Calculated properties

hybrid DFT (HSE06) predicts that BaRbAs (space group P63/mmc, hexagonal) has a computed band gap of 1.2 eV.

hybrid DFT (HSE06) gives RbNaHfO3 (space group Cmcm) a computed band gap of 5.3 eV.

optB86b-vdW predicts that tetradymite-type Sb2Te2Se has a computed band gap of 0.0 eV. Experimentally, Sb2Te2Se (R-3m) has a band gap of 0.34 eV (296 K, optical transmission).

rev-vdW-DF2 gives Cs2GeCl6 (space group Fm-3m, cubic) a computed band gap of 1.9 eV.

DD-r2SCANH gives V2BeO6 (space group C2/c, monoclinic) a computed band gap of 5.5 eV.

an optimally tuned hybrid with spin-orbit coupling gives In3ICl2 (space group C2/m, monoclinic) a computed band gap of 1.8 eV.

hybrid DFT (HSE06) predicts that HgBiAgS3 (space group Cc, monoclinic) has a computed band gap of 1.9 eV.

hybrid DFT (HSE06) gives orthorhombic KCdF3 (space group Pnma) a computed band gap of 5.4 eV.

DD-r2SCANH with spin-orbit coupling predicts that ZrMgN2 (space group I41/amd, tetragonal) has a computed band gap of 1.8 eV.

hybrid DFT (HSE06) gives CuLa3GeO7 (space group P63, hexagonal) a computed band gap of 3.3 eV.

hybrid DFT (HSE06) predicts that TiBeO3 (space group R3c, rhombohedral) has a computed band gap of 4.2 eV.

DFT (r2SCAN) predicts that Pt2Si3 (space group P63/mmc, hexagonal) has a computed band gap of 0.0 eV.

DD-r2SCANH with spin-orbit coupling gives YbClF (space group P4/nmm, tetragonal) a computed band gap of 3.6 eV.

hybrid DFT (HSE06) gives NaSnP (space group R3m) a computed band gap of 1.0 eV. When NaSnP (P63mc) is measured, the band gap is 0.95 eV (powder, diffuse reflectance).

DFT (PBE) predicts that Li6PCl3 (space group P3m1, trigonal) has a computed band gap of 1.8 eV.

r2SCANh predicts that Mo3Al4Zn4O16 (space group P63mc, hexagonal) has a computed band gap of 2.6 eV.